Computed values

With HSE06, we obtain for orthorhombic SrBi2S4 in Pnma a volume of 25.1 Å³ per atom.

With r2SCAN+rVV10, we obtain for triclinic Cs6RbSiAs7S15 in P1 a shear modulus of 7 GPa and a Young's modulus of 18 GPa.

With r²SCAN, we obtain for orthorhombic chromium(III) oxychloride (CrOCl) in Pmmn (remark: the magnetic order is undecided) a largest atomic moment of 2.45 μB, a magnetisation of 0.71 T and a lead of parallel spins over the best other order of 0.0 meV per magnetic atom.

With r²SCAN, we obtain for Ca2La2NiO7 in C2 a density of 5.68 g/cm³, an energy above competing phases of 11 meV/atom and a cohesive energy of 5.92 eV/atom.

Calculations on orthorhombic Sc2Hf2ZrSi3 in Cmcm with r²SCAN yield a formation energy of -0.79 eV per atom.

With r²SCAN, we obtain for BaSrScGaSnO3 in P4/nmm a magnetic moment of 0.00 μB per atom.

With r²SCAN, we obtain for MgAl30O45 in R3 a magnetic moment of 0.00 μB per atom.

Calculations on LaYCu4 in C2/m with r²SCAN yield a density of 6.96 g/cm³, an energy above competing phases of 8 meV/atom, a cohesive energy of 4.15 eV/atom and a states at Fermi level of 0.57 per eV per atom.

With r²SCAN, we obtain for monoclinic ScTiNiSi2 in C2/m a bulk modulus of 146 GPa.

Calculations on trigonal MnAu3Pb2Sn2 in P-3m1 with r²SCAN yield a volume of 23.6 Å³ per atom.

With r²SCAN, we obtain for cubic NbPtSn in F-43m a shear modulus of 45 GPa and a Young's modulus of 124 GPa.

Calculations on tetragonal lead diselenide (PbSe2) in I4/mcm with r2SCAN+rVV10 yield a shear modulus of 22 GPa and a Young's modulus of 59 GPa.

With HSE06, we obtain for rhombohedral NaVN2 in R3 a computed least direct gap of 2.21 eV.

With r²SCAN, we obtain for PbZnO2 in P-3m1 a bulk modulus of 25 GPa.

With HSE06+D3, we obtain for monoclinic Ba3Sn(PF6)8 in Cm a density of 3.24 g/cm³ and an energy above competing phases of 5 meV/atom.

With an optimally tuned hybrid (PBE-based), we obtain for tetragonal ordered AlSb0.5As0.5 in P-4m2 a tuned share of exact exchange at short range of 30.4 % and a spread of the Wannier function that it's tuned on of 3.65 Å².

With r²SCAN, we obtain for orthorhombic CaCoP in Pnma a shear modulus of 35 GPa and a Young's modulus of 88 GPa.

Calculations on monoclinic Zn47Cr15Zr2N64 in Cm (compare: mixture) with LDA yield a volume in LDA of 10.96 Å³ per atom and a formation energy in LDA of -0.422 eV per atom.

With r²SCAN, we obtain for Ti3VO6 in R-3 a largest atomic moment of 1.79 μB, a magnetisation of 0.11 T, a size of the spin polarisation at Fermi level of 100 % and a lead of parallel spins over the best other order of 27 meV per magnetic atom.

Calculations on rhombohedral sodium orthoborate (Na3BO3) in R-3c with r²SCAN yield a volume of 12.6 Å³ per atom. As measured, Na3BO3 (P21/c) has a volume of 12.18 Å³/atom (diffraction).

With the study of adsorption in BEEF-vdW (on RPBE's structures), we obtain for the (120) face of orthorhombic ordered TiCuGe0.5Si0.5 in Pmn21 (slab: large) a spread of the adsorption energy of H over BEEF-vdW's ensemble of 0.06 eV.

Calculations on orthorhombic Be11CrSe12 in Fdd2 with r2SCANh yield a formation energy of -0.46 eV per atom.

With DD-RSH-CAM, we obtain for orthorhombic B10O9N4 in Amm2 a computed band gap of 8.19 eV.

Calculations on cubic Ba2AlPaO6 in Fm-3m with r²SCAN yield a computed band gap of 3.57 eV.